Task: estimate the optB88-vdW result for ordered Si0.5Ge0.5 (R-3m) (+0.75% biaxial strain in the (0001) plane).
Answer: atomic volume 22 Å³ per atom

Q: What does SevenNet-l3i5 (machine-learned potential) give for AuCl2K (Amm2)?
A: The atomic volume is 27 Å³ per atom.

Q: What does PBE+D3(BJ) give for GaInSe2Te (R3m) (at 2 GPa)?
A: The atomic volume is 24 Å³ per atom.

Q: What does GFN1-xTB (tight binding) give for CuPt-ordered GaP0.5As0.5 (+2% biaxial strain in the (0001) plane)?
A: The atomic volume is 24 Å³ per atom.

Task: estimate the PET-OMat-S (machine-learned potential) result for HfNb2O8W (Cmm2).
Answer: atomic volume 13 Å³ per atom

Task: estimate the rev-vdW-DF2 result for N2NbTi (P4/mmm) (-1% uniaxial strain along [110]).
Answer: atomic volume 10 Å³ per atom

Q: What does PBE give for MoPt4Si6Ta (Pm) (-0.8% uniaxial strain along [001])?
A: The atomic volume is 15 Å³ per atom.

Q: What does PBE give for ordered Pd2Ge0.5Sn0.5 (P-6m2)?
A: The atomic volume is 17 Å³ per atom.

Task: estimate the r2SCAN result for MoN2Ti (P-6) (-1% uniaxial strain along [11-20]).
Answer: atomic volume 10 Å³ per atom

Q: What does PBEsol give for HgLuSn (F-43m)?
A: The atomic volume is 26 Å³ per atom.

Task: estimate the SevenNet-l3i5 (machine-learned potential) result for cubic Cu2Te.
Answer: atomic volume 19 Å³ per atom

Task: estimate the MACE-MPA-0 (machine-learned potential) result for FePdPt2 (Pmmm).
Answer: atomic volume 15 Å³ per atom

Task: estimate the PBE result for Mg2Pb2SeTe3 (Pmmm).
Answer: atomic volume 30 Å³ per atom

Experimentally, NiTi (P21/m) at ambient pressure has a volume of 13.69 Å³/atom (diffraction).
Q: What does PET-MAD-S 1.6 (machine-learned potential) give for B2 NiTi (Pm-3m) (at 7.5 GPa)?
A: The atomic volume is 13 Å³ per atom.

Q: What does PET-OMat-S (machine-learned potential) give for BaGe2Mn (I4/mmm)?
A: The atomic volume is 25 Å³ per atom.

Q: What does PBEsol give for InGa5P3As3 (Cm) (-2.25% biaxial strain in the (001) plane)?
A: The atomic volume is 22 Å³ per atom.